Computed values

According to BLYP, vacancy-ordered double perovskite rubidium hexachlorotitanate in Fm-3m, #225 has a volume of 31 Å³ per atom. Measurements on Rb2TiCl6 (Fm-3m) find a volume of 27.13 Å³/atom (diffraction).

According to PBEsol, MgZnO2 in Cm, #8 (-3% biaxial strain in the (001) plane) (remark: doubtful) has a hole mass (harmonic mean over directions) of 0.931 m_e.